Calculated properties

## Y₄InAlN₆ (P3m1, #156), C incorporated on the N sublattice (C_N) (site 3 of 6), 5.56% C doping
DFT (LDA) results
calculated widest gap in the density of states around EF: 0.531 eV
calculated energy gap between occupied and unoccupied states: 0.000 eV

## WMo3Se2Te6 (P3m1)
rev-vdW-DF2 results
calculated widest gap in the density of states around EF: 0.213 eV
calculated energy gap between occupied and unoccupied states: 0.213 eV

## GaAl₃N₄ (P3m1, #156), at a (0001) biaxial strain of +3%
DFT-PBEsol results
calculated widest gap in the density of states around EF: 2.898 eV
calculated energy gap between occupied and unoccupied states: 2.898 eV
measured: Al0.75Ga0.25N (alloy, wurtzite, P63mc): band gap = 5.25 eV (film, 300 K, deep-UV photoluminescence)

## ilmenite-type LiAsO₃, Cl incorporated on the O sublattice (Cl_O), sublattice concentration 1/24
DFT-r2SCAN results
remark: doubtful: the cells may differ in a second way, such as a distortion that only some of them made, so their differences needn't come from the stated change
calculated widest gap in the density of states around EF: 2.419 eV
calculated energy gap between occupied and unoccupied states: 0.707 eV

## half-Heusler TiPtSn
DFT-PBE results
calculated widest gap in the density of states around EF: 0.862 eV
calculated energy gap between occupied and unoccupied states: 0.862 eV

## Mo₂SSe₃ (P6̄m2, #187)
GFN1-xTB (tight binding) results
remark: doubtful: it relaxed to a cell whose proportions differ from the given one's by over 8%
calculated widest gap in the density of states around EF: 0.368 eV
calculated energy gap between occupied and unoccupied states: 0.368 eV

## ZrTiO₄ (I4̄m2, #119), Pd incorporated on the Ti sublattice (Pd_Ti), sublattice concentration 1/5
revPBE results
calculated widest gap in the density of states around EF: 1.340 eV
calculated energy gap between occupied and unoccupied states: 1.340 eV
measured: undoped ZrTiO4 (alloy, Pbcn): band gap = 3.65 eV (diffuse reflectance at room temperature)

## Ba2ZrTiO6 (Fm-3m), Nb substituting for Ti, 1 in 4
DFT-HSE06 results
calculated widest gap in the density of states around EF: 3.727 eV
calculated energy gap between occupied and unoccupied states: 0.000 eV
measured: undoped Ba2ZrTiO6 (alloy, Pm-3m): band gap = 3.3 eV (diffuse reflectance)

## BiSbSe₃, Mg incorporated on the Bi sublattice (Mg_Bi) in a sheet, sublattice concentration 1/4
DFT-PBEsol results
calculated widest gap in the density of states around EF: 0.638 eV
calculated energy gap between occupied and unoccupied states: 0.000 eV

## MgZn₄Te₅ (Cm, #8), Sb incorporated on the Te sublattice (Sb_Te) (site 5 of 5), sublattice concentration 1/15
MS2 results
calculated widest gap in the density of states around EF: 1.227 eV
calculated energy gap between occupied and unoccupied states: 0.000 eV

## CsKHCl (P4mm, #99), neutral Cs vacancy (V_Cs), simulation box of 32 atoms
PBEsol+D3(BJ) results
calculated widest gap in the density of states around EF: 3.091 eV
calculated energy gap between occupied and unoccupied states: 0.000 eV

## MgCdZnO₃ (Cm, #8), In incorporated on the Zn sublattice (In_Zn), sublattice concentration 1/6
r2SCAN+rVV10 results
calculated widest gap in the density of states around EF: 1.071 eV
calculated energy gap between occupied and unoccupied states: 0.000 eV

## Lu₂CdS₄ (I4₁/amd, #141)
DFT-PBE results
calculated widest gap in the density of states around EF: 1.062 eV
calculated energy gap between occupied and unoccupied states: 1.062 eV
measured: Lu2CdS4 (Fd-3m): band gap = 2.5 eV (powder, 300 K, optical)

## GeSb₂Te₄ (R3m, #160), neutral Sb vacancy (V_Sb) (site 2 of 2), simulation box of 28 atoms
rev-vdW-DF2 results
calculated widest gap in the density of states around EF: 0.266 eV
calculated energy gap between occupied and unoccupied states: 0.000 eV

## sellaite (MgF₂), neutral Mg vacancy (V_Mg), (001)-oriented, in-plane biaxial strain of +1.5%, supercell size 24 atoms
DFT-PBEsol results
calculated widest gap in the density of states around EF: 6.988 eV
calculated energy gap between occupied and unoccupied states: 0.000 eV
measured: undoped MgF2 (P42/mnm): band gap = 12.0 eV

## NaBaBi (P31m, #157), neutral native Na interstitial (Naᵢ), simulation box of 27 atoms
HSEsol results
remark: doubtful: the step to a band edge, which was taken from another method's bands, may not hold here
calculated widest gap in the density of states around EF: 0.510 eV
calculated energy gap between occupied and unoccupied states: 0.000 eV

## SnGe₃Si₂N₈ (Pm, #6), neutral Sn-on-Si antisite (Sn_Si) (site 2 of 2), simulation box of 28 atoms
HSE06@PBE results
calculated widest gap in the density of states around EF: 3.281 eV
calculated energy gap between occupied and unoccupied states: 3.281 eV

## Sc2InN3 (P-3m1), neutral Sc-on-In antisite, 36-atom cell
DFT-HSE06 results
calculated widest gap in the density of states around EF: 1.618 eV
calculated energy gap between occupied and unoccupied states: 1.618 eV

## Ga₆Al₂TeSe₇ (P3m1, #156)
DFT (LDA) results
calculated widest gap in the density of states around EF: 0.447 eV
calculated energy gap between occupied and unoccupied states: 0.447 eV

## C, substitutional F atom (F_C) in a sheet, sublattice concentration 1/32
GFN1-xTB (tight binding) results
calculated widest gap in the density of states around EF: 0.359 eV
calculated energy gap between occupied and unoccupied states: 0.000 eV

## BiSbSeTe₂, neutral Se vacancy (V_Se) in a sheet, simulation box of 35 atoms
DFT-HSE06 results
calculated widest gap in the density of states around EF: 0.776 eV
calculated energy gap between occupied and unoccupied states: 0.776 eV

## YAl2N3 (P-3m1), Pb substituting for Al, 1 in 8
WC results
calculated widest gap in the density of states around EF: 0.641 eV
calculated energy gap between occupied and unoccupied states: 0.000 eV

## Mg₂Zn₃S₅ (R3m, #160), In incorporated on the Mg sublattice (In_Mg) (site 2 of 2), sublattice concentration 1/8
AM05 results
remark: doubtful: the moment doesn't fit the electron count, so bands are partly filled on this k-mesh
calculated widest gap in the density of states around EF: 1.923 eV
calculated energy gap between occupied and unoccupied states: 0.000 eV

## fergusonite YNbO4 (C2/c)
DFT-PBE results
calculated widest gap in the density of states around EF: 3.439 eV
calculated energy gap between occupied and unoccupied states: 3.439 eV
measured: band gap = 4.55 eV (monoclinic fergusonite, powder, UV-vis diffuse reflectance)

## Zn6S4TeSe (R3)
DFT-PBEsol results
calculated widest gap in the density of states around EF: 1.385 eV
calculated energy gap between occupied and unoccupied states: 1.385 eV

## GeSb₂Se₂Te₂, neutral Se vacancy (V_Se) (6-fold site) in a sheet, simulation box of 28 atoms
DFT-PBE results
calculated widest gap in the density of states around EF: 0.256 eV
calculated energy gap between occupied and unoccupied states: 0.256 eV

## SnSSe (P3m1), neutral Sn interstitial, 36-atom cell
PBE+D3 results
calculated widest gap in the density of states around EF: 0.268 eV
calculated energy gap between occupied and unoccupied states: 0.000 eV
measured: SnSSe (alloy, P-3m1): band gap = 1.59 eV (nanostructure, diffuse reflectance)

## Cd₅HgS₆ (Pm, #6)
DFT-PBEsol results
calculated widest gap in the density of states around EF: 0.672 eV
calculated energy gap between occupied and unoccupied states: 0.672 eV

## Ga₃Al₂N₅ (Cm, #8)
DFT-PBE results
calculated widest gap in the density of states around EF: 2.581 eV
calculated energy gap between occupied and unoccupied states: 2.581 eV
measured: Al0.4Ga0.6N (alloy, wurtzite, P63mc): band gap = 4.22 eV (film, 295 K, optical transmission)

## HfZrSi2O8 (I-4), Ge substituting for Si (site 1 of 2), 1 in 4
HSE06@PBE results
calculated widest gap in the density of states around EF: 6.307 eV
calculated energy gap between occupied and unoccupied states: 6.307 eV

## 2H-WS2 (P63/mmc)
r2SCAN+rVV10 results
calculated widest gap in the density of states around EF: 1.089 eV
calculated energy gap between occupied and unoccupied states: 1.089 eV
measured: band gap = 1.4 eV (bulk, indirect)

## Zn3SSe2 (P3m1)
DFT-PBE results
calculated widest gap in the density of states around EF: 1.258 eV
calculated energy gap between occupied and unoccupied states: 1.258 eV